{"compound": "triclinic ordered Si₀.₆₂₅Ge₀.₃₇₅", "space_group": "#1", "method": "PET-OMAD-S (machine-learned potential)", "volume per atom [Å³ per atom]": 18.9}
{"compound": "monoclinic IrCo₃Mn₄Si₄", "space_group": "#6", "method": "DFT-LDA", "volume per atom [Å³ per atom]": 11.4}
{"compound": "zinc-blende cadmium selenide", "method": "MACE-MPA-0 (machine-learned potential)", "volume per atom [Å³ per atom]": 30.3, "lab value": "CdSe (P63mc): volume 28.05 Å³/atom (diffraction)"}
{"compound": "Mo2Fe", "space_group": "Fmmm", "method": "EAM (force field)", "volume per atom [Å³ per atom]": 14.4}